{"compound": "C12H14N2NiO4", "space_group": "C2/c, #15", "method": "r²SCAN+rVV10", "shear modulus [GPa]": 9.7, "Young's modulus [GPa]": 26.8, "Poisson's ratio σ": 0.38, "ρ [g/cm^3]": 1.67, "inverse volume compressibility [GPa]": 34.8, "universal elastic anisotropy index": 3.6}
{"compound": "CoPt2Cu", "space_group": "R-3m, #166", "method": "r2SCAN", "shear modulus [GPa]": 87.6, "Young's modulus [GPa]": 232, "Poisson's ratio σ": 0.32, "ρ [g/cm^3]": 15.7, "inverse volume compressibility [GPa]": 220, "universal elastic anisotropy index": 0.98}
{"compound": "ZrNi4B", "space_group": "P6/mmm", "method": "r2SCAN", "shear modulus [GPa]": 96.1, "Young's modulus [GPa]": 250, "Poisson's ratio σ": 0.30, "ρ [g/cm^3]": 8.13, "inverse volume compressibility [GPa]": 211, "universal elastic anisotropy index": 0.11}
{"compound": "C10H8O3", "space_group": "P-1", "method": "r²SCAN+rVV10", "shear modulus [GPa]": 5.6, "Young's modulus [GPa]": 14.8, "Poisson's ratio σ": 0.33, "ρ [g/cm^3]": 1.56, "inverse volume compressibility [GPa]": 13.6, "universal elastic anisotropy index": 3.1}
{"compound": "BaPtN", "space_group": "P42/mmc, #131", "method": "r2SCAN", "shear modulus [GPa]": 43.4, "Young's modulus [GPa]": 114, "Poisson's ratio σ": 0.31, "ρ [g/cm^3]": 9.14, "inverse volume compressibility [GPa]": 95.8, "universal elastic anisotropy index": 1.5}
{"compound": "CuAl2-type Mo2B", "method": "r2SCAN", "shear modulus [GPa]": 157, "Young's modulus [GPa]": 402, "Poisson's ratio σ": 0.28, "ρ [g/cm^3]": 9.24, "inverse volume compressibility [GPa]": 305, "universal elastic anisotropy index": 0.04, "experimental value": "density = 9.26 g/cm³ (tetragonal), bulk modulus = 310 GPa (powder, XRD in a diamond anvil cell to 40 GPa)"}
{"compound": "Ba3LaAg4", "space_group": "Pm, #6", "method": "r2SCAN", "shear modulus [GPa]": 9.6, "Young's modulus [GPa]": 25.7, "Poisson's ratio σ": 0.34, "ρ [g/cm^3]": 6.01, "inverse volume compressibility [GPa]": 26.3, "universal elastic anisotropy index": 1.2}
{"compound": "BaCuAsS4", "space_group": "I-4, #82", "method": "r²SCAN+rVV10", "shear modulus [GPa]": 12.9, "Young's modulus [GPa]": 34.3, "Poisson's ratio σ": 0.33, "ρ [g/cm^3]": 3.64, "inverse volume compressibility [GPa]": 32.1, "universal elastic anisotropy index": 0.93}
{"compound": "Y2RuAuC", "space_group": "P4/mmm", "method": "r2SCAN", "shear modulus [GPa]": 59.6, "Young's modulus [GPa]": 154, "Poisson's ratio σ": 0.30, "ρ [g/cm^3]": 8.48, "inverse volume compressibility [GPa]": 120, "universal elastic anisotropy index": 1.8}
{"compound": "BaSrGa2Al2", "space_group": "P4mm, #99", "method": "r2SCAN", "shear modulus [GPa]": 26.4, "Young's modulus [GPa]": 62.8, "Poisson's ratio σ": 0.19, "ρ [g/cm^3]": 4.37, "inverse volume compressibility [GPa]": 31.7, "universal elastic anisotropy index": 0.88}
{"compound": "CaZn(SO4)2", "space_group": "C2/m, #12", "method": "r2SCAN", "shear modulus [GPa]": 36.8, "Young's modulus [GPa]": 92.8, "Poisson's ratio σ": 0.26, "ρ [g/cm^3]": 3.34, "inverse volume compressibility [GPa]": 60.8, "universal elastic anisotropy index": 0.69}
{"compound": "Sc4MgAg", "space_group": "P4/mmm, #123", "method": "r2SCAN", "shear modulus [GPa]": 31.3, "Young's modulus [GPa]": 79.9, "Poisson's ratio σ": 0.28, "ρ [g/cm^3]": 3.78, "inverse volume compressibility [GPa]": 59.3, "universal elastic anisotropy index": 2.3}
{"compound": "ZrAu4Al3", "space_group": "R-3m, #166", "method": "r2SCAN", "shear modulus [GPa]": 24.8, "Young's modulus [GPa]": 70.1, "Poisson's ratio σ": 0.42, "ρ [g/cm^3]": 11.6, "inverse volume compressibility [GPa]": 133, "universal elastic anisotropy index": 8.1}
{"compound": "CuPtS4", "space_group": "C2/c, #15", "method": "r²SCAN+rVV10", "shear modulus [GPa]": 18.8, "Young's modulus [GPa]": 46.6, "Poisson's ratio σ": 0.24, "ρ [g/cm^3]": 4.93, "inverse volume compressibility [GPa]": 8.1, "universal elastic anisotropy index": 32}
{"compound": "FeCoPd2", "space_group": "P4/mmm, #123", "method": "r2SCAN", "shear modulus [GPa]": 69.3, "Young's modulus [GPa]": 184, "Poisson's ratio σ": 0.33, "ρ [g/cm^3]": 10.1, "inverse volume compressibility [GPa]": 180, "universal elastic anisotropy index": 2.9}
{"compound": "Ca2YZn6", "space_group": "P6/mmm, #191", "method": "r2SCAN", "shear modulus [GPa]": 23.7, "Young's modulus [GPa]": 62.0, "Poisson's ratio σ": 0.31, "ρ [g/cm^3]": 4.97, "inverse volume compressibility [GPa]": 48.9, "universal elastic anisotropy index": 1.3}
{"compound": "RhRuO4", "space_group": "P21/c, #14", "method": "r2SCAN", "shear modulus [GPa]": 105, "Young's modulus [GPa]": 280, "Poisson's ratio σ": 0.33, "ρ [g/cm^3]": 7.13, "inverse volume compressibility [GPa]": 264, "universal elastic anisotropy index": 2.9}
{"compound": "Sr2BeP2", "space_group": "Cmc21, #36", "method": "r2SCAN", "shear modulus [GPa]": 30.0, "Young's modulus [GPa]": 74.5, "Poisson's ratio σ": 0.24, "ρ [g/cm^3]": 3.30, "inverse volume compressibility [GPa]": 47.1, "universal elastic anisotropy index": 0.99}
{"compound": "Ta3W", "space_group": "P4/mmm, #123", "method": "r2SCAN", "shear modulus [GPa]": 69.9, "Young's modulus [GPa]": 190, "Poisson's ratio σ": 0.36, "ρ [g/cm^3]": 17.3, "inverse volume compressibility [GPa]": 229, "universal elastic anisotropy index": 0.00}
{"compound": "NbWMo2B4", "space_group": "Amm2, #38", "method": "r2SCAN", "shear modulus [GPa]": 206, "Young's modulus [GPa]": 509, "Poisson's ratio σ": 0.23, "ρ [g/cm^3]": 10.1, "inverse volume compressibility [GPa]": 319, "universal elastic anisotropy index": 0.13}
{"compound": "BaLaNi2Ge4", "space_group": "Amm2, #38", "method": "r2SCAN", "shear modulus [GPa]": 46.9, "Young's modulus [GPa]": 118, "Poisson's ratio σ": 0.26, "ρ [g/cm^3]": 6.94, "inverse volume compressibility [GPa]": 81.6, "universal elastic anisotropy index": 0.30}
{"compound": "C9H13EuN4O9", "space_group": "P-1", "method": "r²SCAN+rVV10", "shear modulus [GPa]": 17.6, "Young's modulus [GPa]": 44.9, "Poisson's ratio σ": 0.28, "ρ [g/cm^3]": 2.48, "inverse volume compressibility [GPa]": 29.4, "universal elastic anisotropy index": 2.7}
{"compound": "Rh2CuAl", "space_group": "Fm-3m, #225", "method": "r2SCAN", "shear modulus [GPa]": 91.7, "Young's modulus [GPa]": 241, "Poisson's ratio σ": 0.31, "ρ [g/cm^3]": 9.49, "inverse volume compressibility [GPa]": 214, "universal elastic anisotropy index": 0.87}
{"compound": "C12H16Cl4N2O6Pd", "space_group": "P-1, #2", "method": "r²SCAN+rVV10", "shear modulus [GPa]": 6.8, "Young's modulus [GPa]": 18.2, "Poisson's ratio σ": 0.34, "ρ [g/cm^3]": 2.01, "inverse volume compressibility [GPa]": 15.2, "universal elastic anisotropy index": 7.7}